We ran LDA on arsenic substituting for tin in L12 Ni3Sn (Pm-3m) (1 out of 8) and found that its electronic DOS in a window of about ±0.4 eV centered on the Fermi energy is 0.733 states/eV per atom.
We ran r2SCAN0 on Ag1 Al1 S2 (P3m1) and found that its computed max. energy gap near EF is 3.943 eV and its computed energy gap between occupied and unoccupied states is 3.943 eV. When Ag1 Al1 S2 (I-42d) is measured, the band gap is 3.13 eV (single crystal, room-temperature gap).
We ran r2SCAN on a neutral tellurium vacancy defect (site 2 of 7) in Cd2 Te7 Zn5 (R3m) (42-atom supercell, referenced to the pure elements) and found that its E_f is 3.32 eV.
We ran v2-sregTM on arsenic substituting for magnesium (site 1 of 2) in Mg3 O8 V2 (Cmce) (1 out of 6) and found that its computed max. energy gap near EF is 2.103 eV and its computed energy gap between occupied and unoccupied states is 0.000 eV. When undoped Mg3 O8 V2 (Cmce) is measured, the optical gap is 3.85 eV (fundamental absorption boundary, optical absorption).